Calculated properties

crystal & symmetry & system & observed & functional & remark & ω_max(Γ) [cm-1] \\
\hline
BiCuSCl₂ & Cmcm, no. 63 & -2% uniaxial strain along [010] & - & MACE-MPA-0 (machine-learned potential) & without LO-TO splitting & 328 \\
rutile-type cobalt(II) fluoride & - & +1.6% biaxial strain in the (001) plane & - & SevenNet-l3i5 (machine-learned potential) & without LO-TO splitting & 436 \\
Ti₂YLaO₆ & P4/mmm, no. 123 & - & - & MACE-MPA-0 (machine-learned potential) & without LO-TO splitting & 638 \\
Al2AsBi & P3m1 & on the lattice of Al2AsSb & - & DFT (PBEsol) & without LO-TO splitting & 370 \\
Al₄TeSeS₂ & P3m1, no. 156 & - & - & DFT-LDA & without LO-TO splitting & 466 \\
Na₂KPS₄ & I4̄2m, no. 121 & on the lattice of KAg2PS4 & - & MACE-MPA-0 (machine-learned potential) & without LO-TO splitting & 527 \\
ferruccite (sodium tetrafluoroborate) & - & - & - & DFT (PBEsol) & without LO-TO splitting & 1085 \\
nickel monoaluminide & R3̄m, no. 166 & +1.6% biaxial strain in the (0001) plane & - & DFT (PBE) & without LO-TO splitting & 335 \\
SrCaTi2O6 & I-42m & - & - & SevenNet-0 (machine-learned potential) & without LO-TO splitting & 779 \\
LiBeAs & P4/nmm & +2.25% biaxial strain in the (110) plane, other dimensions held & - & DFT (PBE) & without LO-TO splitting & 538 \\
CsVBr3 & P63/mmc & - & - & DFT (PBEsol) & not the ground state; without LO-TO splitting & 288 \\
rock salt magnesium sulfide & - & +2.25% biaxial strain in the (111) plane & unstrained MgS (Fm-3m): highest zone-centre phonon = 240 cm⁻¹ (infrared spectroscopy) & DFT (PBEsol) & without LO-TO splitting & 222 \\
Zr3GeO8 & P4/mmm & - & - & r2SCAN meta-GGA & without LO-TO splitting & 696 \\
PbSnSTe & R3m, no. 160 & - & - & DFT (PBE) & without LO-TO splitting & 223 \\
Hg₈S₃Se₃Te₂ & P3m1, no. 156 & - & - & Stillinger-Weber (force field) & without LO-TO splitting & 333 \\
hexagonal gallium nitride & - & +1.5% shear strain between [1-100] and [0001] & unstrained GaN (P63mc): highest zone-centre phonon = 692 cm⁻¹ (300 K, inelastic x-ray scattering) & DFT (PBEsol) & without LO-TO splitting & 677 \\
Ir₄MgO₈ & R3m, no. 160 & - & - & MACE-MPA-0 (machine-learned potential) & without LO-TO splitting & 531 \\
MoVCSi & P3m1, no. 156 & - & - & MACE-MPA-0 (machine-learned potential) & without LO-TO splitting & 555 \\
alpha-lead(II) oxide & - & -1.5% biaxial strain in the (001) plane & - & DFT-LDA & without LO-TO splitting & 466 \\
Hf2Si & R-3m & on the lattice of Ti2Si & - & DFT (PBE) & without LO-TO splitting & 455 \\
Rb₂ClBr & P4/mmm, no. 123 & +3% biaxial strain in the (001) plane & - & DFT (PBE) & without LO-TO splitting & 114 \\
AlGaAsSb & R3m, no. 160 & +1.6% biaxial strain in the (0001) plane, other dimensions held & - & MACE-MPA-0 (machine-learned potential) & without LO-TO splitting & 286 \\
CuCdPdSr & F4̄3m, no. 216 & - & - & SevenNet-0 (machine-learned potential) & without LO-TO splitting & 134 \\
MgZnO2 & R-3m & +1% uniaxial strain along [1-100] & - & DFT (PBEsol) & without LO-TO splitting & 532 \\